First-principles data

R-phase bismuth ferrite, (0001) plane strained biaxially by -3%
functional: LDA+U
net magnetic moment: 0.0 μB per atom
experimental value: BiFeO3 (perovskite): saturation moment per atom = 0.01 μB (in a saturating field, 5 K, weak ferromagnetism of canted antiferromagnet, epitaxial film, SQUID magnetometry)

PtGdZnGe2 (I-4m2), in the MgGdPtGe2 lattice
functional: AM05+U
net magnetic moment: 1.4 μB per atom

NiPt2Sc (P4/mmm)
functional: LDA
net magnetic moment: 0.0 μB per atom

L12 Ni3Pt, (001) plane strained biaxially by +0.5%
functional: WC
net magnetic moment: 0.6 μB per atom
experimental value: unstrained Ni3Pt (Cu3Au type, Pm-3m): saturation moment per atom = 0.415 μB (0 K, ordered state)

cubic perovskite FeBaO3
functional: SCAN+rVV10
net magnetic moment: 0.8 μB per atom
experimental value: saturation moment per atom = 0.7 μB (cubic perovskite, powder, in a saturating field, magnetisation)

FePt2Cu (P4/mmm)
functional: r2SCAN
net magnetic moment: 1.0 μB per atom

Mn2ScSi2 (I4/mmm)
functional: LDA
net magnetic moment: 0.6 μB per atom

CrCu2O2 (P-3m1)
functional: r2SCAN+rVV10
remark: not the ground state
net magnetic moment: 0.5 μB per atom

ZnRh2Cu (I-4m2)
functional: r2SCAN
net magnetic moment: 0.3 μB per atom

Ba2LaRuO6 (R-3), +1% uniaxial strain along [11-20]
functional: WC
remark: not the ground state
net magnetic moment: 0.3 μB per atom

CuAgF6 (R-3)
functional: PBEsol+SOC
net magnetic moment: 0.0 μB per atom

ZnMnSr2O2Se2 (Cm), in the Sr2MnZnO2S2 lattice
functional: r2SCAN+rVV10
net magnetic moment: 0.0 μB per atom

Ni5Pt (P-6m2), (0001) plane strained biaxially by +1.5%, remaining dimensions unchanged
functional: MS-B86bl
remark: doubtful: the cell isn't fully relaxed
net magnetic moment: 0.7 μB per atom

Ga4Co3Fe (P4/mmm)
functional: r2SCAN
remark: doubtful
net magnetic moment: 0.4 μB per atom

MnBaO2 (Cmcm), in the BaCuO2 lattice
functional: HSE06
net magnetic moment: 1.0 μB per atom

FeHCl6 (C2/m), pressurized to 2 GPa
functional: SCAN
net magnetic moment: 0.0 μB per atom

Pb2GaFe3 (P6/mmm)
functional: LAK
net magnetic moment: 0.0 μB per atom

AlCuCo2 (Fm-3m)
functional: HSE06
net magnetic moment: 0.9 μB per atom

FeCa2BaO5 (Immm)
functional: PBEsol
remark: doubtful: the k-mesh, or the interpolation on it, may be too coarse
net magnetic moment: 0.3 μB per atom

RuK2ClBr5 (I4mm)
functional: PBEsol+SOC
net magnetic moment: 0.2 μB per atom

InCo3Mg2 (Cmmm), in the Mg2Rh3In lattice
functional: HSE06
net magnetic moment: 0.9 μB per atom

Al3Cr (I4/mmm)
functional: PBEsol
remark: not the ground state
net magnetic moment: 0.2 μB per atom

MnSb2 (manganese diantimonide) (I4/mcm)
functional: HSE06
net magnetic moment: 1.3 μB per atom

FeCuBaYO5 (P4mm), under uniaxial strain of -1% in the [001] direction
functional: HSE06
remark: not the ground state
net magnetic moment: 0.7 μB per atom

B2 MnPd (Pm-3m), +2.4% biaxial strain in the (001) plane
functional: r2SCAN
remark: not the ground state
net magnetic moment: 2.3 μB per atom

VNbSc2Si2 (P-4m2)
functional: r2SCAN
remark: doubtful
net magnetic moment: 0.2 μB per atom

Co5Mo (Cmmm), in the MoPd5 lattice
functional: HSE06
remark: doubtful: the cell isn't fully relaxed
net magnetic moment: 2.1 μB per atom

AlNi4Co2Ge5 (I4/mmm)
functional: HSE06
net magnetic moment: 0.2 μB per atom

CoPdCu2N (P4/mmm), -4.5% biaxial strain in the (001) plane, other dimensions held
functional: AM05
net magnetic moment: 0.3 μB per atom

Na2TiCrS4 (P2/m), on the lattice of Na2TiCrSe4
functional: optB88-vdW
net magnetic moment: 0.5 μB per atom

FeAsF6 (R-3)
functional: HSE06
remark: not the ground state
net magnetic moment: 0.6 μB per atom

CuNb2O6 (copper niobate) (P-1)
functional: PBEsol
remark: not the ground state
net magnetic moment: 0.1 μB per atom